First-principles data

Calculations on delta′-niobium nitride (ε_[0001] = -1.6%, uniaxial) with SevenNet-l3i5 (machine-learned potential) yield a lowest Γ-point phonon frequency excluding acoustic modes (imaginary reported as negative) of 151.9 1/cm. Calculations on Sb₂AlNAs₂ [P3m1, no. 156] with r²SCAN+SOC yield a volume per atom of 24 Å³/atom. Calculations on Cd₃HgTe₄ (cadmium mercury telluride) [R3m, no. 160] with HSE yield a theoretical E_g (direct) of 0.914 eV. In the lab, Cd0.75Hg0.25Te (alloy, F-43m) shows an optical gap of 1.15 eV (film, electrodeposited as x = 0.72, annealed at 300 C with Hg loss, optical absorption). With PET-MAD-S 1.6 (machine-learned potential), we obtain for SrCaBr₄ (strontium calcium bromide) [Cmmm, no. 65] a volume per atom of 36 Å³/atom. With GAM, we obtain for Mg₃Zn₃S₂Te₃Se [Cm, no. 8] (ε_[010] = -1%, uniaxial) a volume per atom of 28 Å³/atom. Calculations on the Ti-Zn-Ga compound Ti₃Zn₂Ga [P4/mmm, no. 123] ((001) biaxial strain, ε_∥ = +1.5%, ε_⊥ = 0) with HISS yield a lowest Γ-point phonon frequency excluding acoustic modes (imaginary reported as negative) of 100.1 1/cm. Calculations on Sn₃S₂Se₄ [Cm, no. 8] with PET-OMat-S+D3(BJ) (machine-learned potential) yield a bulk modulus K of 34 GPa. Calculations on Al₂Ge (aluminum germanide) [P6₃/mmc, no. 194] with SCAN+rVV10 yield a density of states N(E) averaged over approximately E_F ± 0.2 eV of 0.203 states/eV per atom. Calculations on Al₆As₅Sb [P4̄m2, no. 115] with GGA-PBEsol yield a volume per atom of 24 Å³/atom. Calculations on Cd₃STe₂ [C2, no. 5] with HSE yield a theoretical energy gap of 0.7 eV. With GGA-PBEsol, we obtain for NbTiSb [P4/nmm] a density of states N(E) averaged over approximately E_F ± 0.2 eV of 0.815 states/eV per atom, a C11 of 147.6 GPa, a C12 of 164.5 GPa, a C13 of 123.7 GPa, a C33 of 226.8 GPa and a C44 of 24.26 GPa. With vdW-DF2, we obtain for the Zr-Ti-Cu compound ZrTiCu [Imma, no. 74] a density of states N(E) averaged over approximately E_F ± 0.2 eV of 1.657 states/eV per atom. Calculations on magnesium thioaluminate [P4̄2m, no. 111] with MACE-MPA-0 (machine-learned potential) yield a volume per atom of 22 Å³/atom. In the lab, MgAl2S4 (Pnma) shows a volume of 19.10 Å³/atom (diffraction). With PET-OMAD-S (machine-learned potential), we obtain for Mg₃ZnSeTe₃ [Cm, no. 8] (ε_biax = +1.5% in the (100) plane) (remark: without LO-TO splitting) a highest Γ-point phonon frequency of 279 1/cm. With MS1, we obtain for GaAl₃As₃Sb [Pmm2, no. 25] (remark: doubtful: the cell isn't fully relaxed) an electron effective mass of 0.15 m0. Calculations on TiSnPtSe6 [P3m1] with HSE06+D3(BJ) yield a C44 of 20.03 GPa and a polycrystalline Poisson's ratio ν (Hill average) of 0.242.